Calculated properties

PBE predicts that Ni1 Pt1 Si2 [Pmc21] (-1.2% axial strain in the [010] direction) has a calculated E_gap of 0.00 eV. HSE06 predicts that Br2 H4 Mn1 O2 [C2/m] (+2% axial strain in the [010] direction) (remark: not the ground state) has a maximum site-projected spin moment of 4.586 μ_B. PBE gives alpha-PbO2-type TiO2 a calculated direct band gap of 2.668 eV. In experiments on TiO2 (anatase, I41/amd), the smallest direct gap is 3.98 eV (experiment quoted from earlier work). r2SCAN gives Ag2 Cu8 Ta1 Y1 [R3m] (ε_biax = +2% in the (0001) plane, all other strains zero) a mean nearest-neighbor separation of 2.578 Å, a distance from yttrium to the closest atom in its first coordination shell of 2.935 Å and a distance from Y to its farthest first-shell neighbor of 3.101 Å.